Compound; Symmetry; experiment; Theory; Result
Sn2Pb3Se6; C2; -; PBEsol; formation energy -0.43 eV/atom
Mn2CoAl; P4mm; Mn2CoAl (F-43m): saturation moment per atom 0.5 μB (polycrystal, 5 K, SQUID magnetometry); mTASK; magnetic moment 2.20 μB/atom